- rhombohedral HfGa2MgO6 (R3), uniaxial strain ∥ [11-20]: -2.4%: HSE06 theoretical VBM–CBM gap 5.4 eV
- Sr2CoZnO2Se2 (P3m1), -0.5% uniaxial strain along [11-20]: CHGNet 0.3.0+D3(BJ) (machine-learned potential) (remark: not the ground state) E(ε) − E(0) 0.065 meV atom⁻¹, uniaxial tensile stress (negative in compression) -0.200 GPa
- rhombohedral SnPdF6 (R-3m): PBEsol average volume per atom 13 Å3/atom
- Al4Ga2SbAs5 (R3): HSE06 theoretical VBM–CBM gap 1.4 eV
- orthorhombic SrN6 (Fddd), at 5 GPa: HSE06 distance from strontium to the furthest atom in its first coordination sphere 2.660 Å, change in cell volume -10.39 %
- hexagonal Al3Pd2La (P6/mmm): LDA average volume per atom 18 Å3/atom [measured: volume = 18.51 Å³/atom (diffraction)]
- Co2HfV (P4/mmm): r²SCAN density 10.30 g/cm3, mean nearest-neighbour (NN) spacing 2.630 Å, mean V–neighbor distance (8 nearest neighbors) 2.630 Å, mean Hf–neighbor distance (8 nearest neighbors) 2.630 Å
- tetragonal ZnZrMg (P4/nmm): r²SCAN lowest zone-centre optic mode frequency (negative when imaginary) 77.25 cm^-1
- rhombohedral Ga2Zn2O5 (R3m), -1.5% (10-10) biaxial strain: r2SCAN+D4 average volume per atom 11 Å3/atom
- trigonal ordered In0.5Ga0.5Te (P3m1), +2.4% (0001) biaxial strain: rVV10 average volume per atom 35 Å3/atom
- tetragonal Al4IrCaSi2 (P4/mmm): HSE06 E_f -0.6 eV per atom
- rhombohedral ordered In0.2Al0.8P0.2As0.8 (R3m), +2% (0001) biaxial strain: r²SCAN E(ε) − E(0) 9.242 meV atom⁻¹, direction-averaged in-plane stress σip (positive for tension) 3.081 GPa
- tetragonal Cd2SiTe4 (I-42m): LDA E_f -0.2 eV per atom
- tetragonal PtPdIr8 (P4/m): MS-PBEl density of states within about 0.2 eV of the Fermi energy 1.030 states/eV per atom
- NaLi2Se3S6 (Imm2): HSE06 density of states within about 0.4 eV of the Fermi energy 0.135 states/eV per atom
- brookite TiO2 (Pbca), +2.25% shear strain between [100] and [001]: r2SCAN0 theoretical VBM–CBM gap 5.0 eV [measured: unstrained TiO2 (brookite, Pbca): band gap = 3.2 eV (approximate)]
- monoclinic HfSn2F8 (C2/m): LDA effective mass of electrons 1.05 mₑ
- monoclinic Sn2CaK2S4 (C2/m), +3.6% (100) biaxial strain, out-of-plane dimension fixed: PBEsol (remark: without LO-TO splitting) highest optical phonon frequency at Γ 301 cm^-1
- delafossite CoPdO2 (R-3m), +3.6% shear, axes [11-20] and [0001]: PBEsol electrical resistivity at 300 K 5 μΩ cm [measured: unstrained CoPdO2 (delafossite, R-3m): resistivity = 2.6 μΩ cm (in the basal plane, 300 K, transport)]
- B20 nickel monosilicide (P213), -3% (001) biaxial strain: HSEsol density of states within about 0.2 eV of the Fermi energy 0.160 states/eV per atom, E(ε) − E(0) 7.419 meV atom⁻¹, direction-averaged in-plane stress σip (positive for tension) -4.848 GPa
- tetragonal Al2Co3V (P4/mmm), uniaxial strain ∥ [001]: +1.2%: HSE06 (remark: doubtful) average volume per atom 12 Å3/atom
- monoclinic ordered Sn0.5Si0.5O2 (P2/c): rVV10 (remark: doubtful) directionally averaged hole effective mass (harmonic mean) 2.029 mₑ
- tetragonal stannic selenide (I4/mmm): r2SCAN+rVV10 (remark: doubtful) density of states within about 0.2 eV of the Fermi energy 0.605 states/eV per atom
- orthorhombic AgNiY2 (Amm2), in the unit cell of Y2PtAg: LDA density of states within about 0.2 eV of the Fermi energy 0.723 states/eV per atom, mean carrier speed at the Fermi energy 4.004 10⁵ m/s